BiInO3 (Pna21): theory against experiment

Volume. Calculations give 14.59 Å³/atom with SevenNet-l3i5 (machine-learned potential), 13.99 Å³/atom with r2SCAN+D4, 14.03 Å³/atom with the RPA on the volume (on r2SCAN's orbitals), 14.59 Å³/atom with PET-OMat-S (machine-learned potential), 13.65 Å³/atom with HSE06+D3, 13.98 Å³/atom with GGA-PBEsol, 13.93 Å³/atom with r2SCAN+rVV10, 14.12 Å³/atom with PET-MAD-S 1.6 (machine-learned potential), 14.05 Å³/atom with r2SCANh, 14.18 Å³/atom with HSE, 14.15 Å³/atom with r²SCAN, 13.95 Å³/atom with PET-OMAD-S (machine-learned potential), 13.73 Å³/atom with HSEsol and 14.59 Å³/atom with MACE-MPA-0 (machine-learned potential). In the lab it is 13.99 Å³/atom (diffraction).